Computed values

formula; symmetry; case; observed; theory; remark; result
H-phase AlCTi2; -; -; -; r²SCAN; -; "logarithmic average phonon frequency ω_log in r2SCAN 35.2 meV; r2SCAN-calculated λ × mean-squared phonon energy 291 meV²"
CN3Ti4(1 0 0) surface; Pm-3m, cubic; -; -; r²SCAN; -; specific surface energy 1.52 J m⁻²
AlCo6Ge(1 1 2) surface; P4/mmm, tetragonal; -; -; r²SCAN; -; WF 4.89 eV
trilithium arsenide; P63/mmc, hexagonal; -; density 2.45 g/cm³ (Na3As type, X-ray density); r²SCAN+rVV10; -; "density 2.51 g cm⁻³; ΔE vs. competing phases -111 meV/atom; energy of cohesion 2.80 eV per atom"
Ge2RbTe3Tl; C2, monoclinic; -; -; r²SCAN+rVV10; -; calculated band gap 1.32 eV
Al3O12V2Y3; Ia-3d, cubic; -; -; r²SCAN+U; the magnetic order is undecided; net spin moment 0.20 μB per atom
MnO4Sr3; Pca21, orthorhombic; -; -; r²SCAN; -; "energy gain ΔE of the spin-spiral (SS) state vs. the lowest collinear state 2.6 meV per magnetic atom; deviation from collinearity of the nearest mutually rotated spins in the spin spiral 74 deg"
silicon diphosphate; P63/m, hexagonal; -; SiP2O7 (P21/c): volume 11.01 Å³/atom (diffraction); HSE06; -; atomic volume 11.7 Å^3/atom
K3Mo2Nb2O12Sr; Fdd2, orthorhombic; -; -; r²SCAN; -; "maximum local moment m_max 0.50 μ_B; magnetization 0.00 T; unsigned degree of spin polarisation at EF 0.00 %; energy of the lowest non-ferromagnetic order relative to the ferromagnetic state -14 meV per magnetic atom"
Co9Cu3O16; P-4, tetragonal; -; -; r²SCAN+U; -; "maximum local moment m_max 2.51 μ_B; magnetization 0.09 T; energy of the lowest non-ferromagnetic order relative to the ferromagnetic state -2 meV per magnetic atom"
Ba2La2NiAs4; P21/c; -; -; r²SCAN; -; net spin moment 0.00 μB per atom
CoTiO3F; Cc; -; -; r²SCAN+U; -; "maximum altermagnetic splitting ΔE_max 0.43 eV; average altermagnetic spin splitting 0.071 eV; energy by which the lowest altermagnetic ordering is favored over its best non-AM competitor 8.7 meV per magnetic atom"
GaInNi2O5; P-1, triclinic; -; -; r²SCAN+U; -; "density 6.54 g cm⁻³; ΔE vs. competing phases 80 meV/atom"
PdSiSr(1 0 0) surface; P213, cubic; -; -; r²SCAN; -; specific surface energy 1.14 J m⁻²
Fe18Al20Si; P2/m; -; -; r²SCAN; -; atomic volume 13.1 Å^3/atom
O7TiW2; P-1, triclinic; -; -; r²SCAN+U+rVV10; -; atomic volume 11.2 Å^3/atom
Bi2NiS6Si; P1, triclinic; -; -; r²SCAN+rVV10; -; "maximum local moment m_max 1.42 μ_B; magnetization 0.00 T; energy of the lowest non-ferromagnetic order relative to the ferromagnetic state -27 meV per magnetic atom"
Fe2LiNbP2; Pmma, orthorhombic; double counting: fixed, bands: r2scan, kelvin: 600; -; r²SCAN+DMFT at 600 K with a fixed double counting; -; proportion of states on the magnetic ions at the poorer edge of the DMFT band gap, defined as 0 if the gap is absent or set by a broad band 0.00 %
CoFePd3Sn4Ti4; P42mc, tetragonal; -; -; r²SCAN; -; atomic volume 18.0 Å^3/atom
Al2NiO6Ti; R3, rhombohedral; -; -; r²SCAN+U; the magnetic order is undecided; "maximum local moment m_max 1.68 μ_B; magnetization 0.25 T; energy of the lowest non-ferromagnetic order relative to the ferromagnetic state -0.1 meV per magnetic atom"
barium carbonate(0001) surface; P-6c2, hexagonal; -; -; r²SCAN; may be polar; specific surface energy 1.52 J m⁻²
beryllium aluminium oxide; Fd-3m, cubic; -; -; r²SCAN, harmonic; -; "lowest optical phonon frequency ω_opt(Γ) in r2SCAN (< 0 if imaginary) 255 cm⁻¹; maximum Γ-point phonon frequency ω_max (r²SCAN, no non-analytic term correction) 756 cm⁻¹; r2SCAN frequency of the softest cell-doubling mode (imaginary shown as negative) 190 cm⁻¹; softest unstable phonon frequency calculated with the r2SCAN functional (negative, or 0 if there is none) 0 cm⁻¹; highest phonon frequency calculated with r2SCAN 930 cm⁻¹; avg. phonon freq. (DFT, r2SCAN) 525 cm⁻¹"
MnRhSi(2 1 0) surface; Pnma, orthorhombic; -; -; r²SCAN; -; WF 4.77 eV
Mo2N3Ni; P63/mmc, hexagonal; -; -; r²SCAN; the magnetic order is undecided; "maximum local moment m_max 1.37 μ_B; energy of the lowest non-ferromagnetic order relative to the ferromagnetic state -0.5 meV per magnetic atom"
Bi2Ga4O10; Pnma, orthorhombic; -; -; r²SCAN+rVV10; -; atomic volume 12.5 Å^3/atom
MnO6SnZn2; P2221, orthorhombic; -; -; r²SCAN+U+rVV10; -; "maximum local moment m_max 2.67 μ_B; magnetization 0.00 T; energy of the lowest non-ferromagnetic order relative to the ferromagnetic state -2 meV per magnetic atom"
Ru5Ta3; Cmmm, orthorhombic; -; -; the RPA on formation and cohesion (on r²SCAN's orbitals); -; "random-phase-approximation (RPA) formation energy -0.33 eV per atom; RPA cohesive energy 7.47 eV per atom"
Li7O2; I4/mmm; -; -; r²SCAN; -; formation energy from the elements -1.17 eV per atom
CoPt2; Immm, orthorhombic; -; -; r²SCAN; -; formation energy from the elements -0.10 eV per atom
CuBi3; Pmna; -; -; r²SCAN+rVV10; -; formation energy from the elements 0.06 eV per atom
FeTi2O6; P42/mnm; -; -; r²SCAN+U; -; formation energy from the elements -2.58 eV per atom
B34O9S28; P3, trigonal; -; -; HSE06; -; calculated smallest direct gap 3.67 eV